Computed values

When a 2D form of monoclinic HfSe₈SnZr₂ (#12) (2 layers) is calculated with r²SCAN+rVV10, the cleavage energy is 0.29 J/m2.
When a 2D form of monoclinic HfSSe (#12) (3 layers) is calculated with PBE+D3(BJ), the cleavage energy is 0.42 J/m2.
We ran r²SCAN+D3(BJ)-ATM on the (001) surface plane of monoclinic AlIn₆ (#12) (9.4 Å film) (remark: doubtful: it includes the strain energy of another functional's geometry) and found that its surface energy is 0.56 J/m2.
We ran revTPSS on the (11-20) surface of PbSnSSe (R3m) (8.4 Å film) and found that its ionization energy is 4.45 eV.
Experiment gives the (0001) surface of Ru (P63/mmc) a work function of 5.4 eV (hcp, single crystal, (0001) face). We ran LDA on the (0001) surface of hcp Ru (P63/mmc) (8.6 Å film) and found that its work function is 5.41 eV.
We ran WC on the (111) surface plane of L12 Mg₃Sn (12.8 Å film) (remark: doubtful) and found that its density of states within about 0.2 eV of the Fermi level is 0.359 states/eV per atom.
When the (110) surface plane of α-copper indium selenide (8.2 Å film) is calculated with GGA-PBEsol, the mean distance to the nearest neighbour is 2.403 Å, the distance between the film's outermost nuclei is 6.648 Å and the shortest distance between two atoms is 2.307 Å.
We ran r²SCAN on a substitutional Ga impurity at the Si site (Ga_Si) (site 3 of 3) in tetragonal CGe₄Si₅ (#119) (20% Ga) (remark: doubtful) and found that its density of states within about 0.4 eV of the Fermi level is 0.139 states/eV per atom.
When a substitutional Ga impurity at the Si site (Ga_Si) in orthorhombic disilicon dinitride oxide (#36) (1 in 12) is calculated with PBE+D3 (remark: doubtful: the moment doesn't fit the electron count, so bands are partly filled on this k-mesh), the theoretical widest gap near the Fermi level is 4.979 eV and the theoretical gap between filled and empty levels is 0.000 eV.
When HInO2 (Pmn21) is measured, the volume is 9.80 Å³/atom (diffraction). We ran LDA on orthorhombic HInO₂ (#31) and found that its volume is 9.5 Å³/atom.
We ran GGA-PBE on a 2D form of Hf₄PtS₈Te₂ and found that its mean distance to the nearest neighbour is 2.549 Å, its height between the outermost atoms is 3.962 Å, its lattice constant a is 3.644 Å, its lattice constant b is 31.40 Å and its mean distance from Te to its 3 nearest neighbours is 2.915 Å.
Measurements on BN (cubic, F-43m) find an electron affinity of -0.3 eV. We ran vdW-DF-cx on a sheet of BN (P-6m2) (4 layers) (remark: doubtful) and found that its electron affinity is 1.90 eV.